wurtzite SZn in P63mc, started as wurtzite | GGA-PBEsol | volume: 19.2 Å3/atom [measured: volume = 19.81 Å³/atom (diffraction)]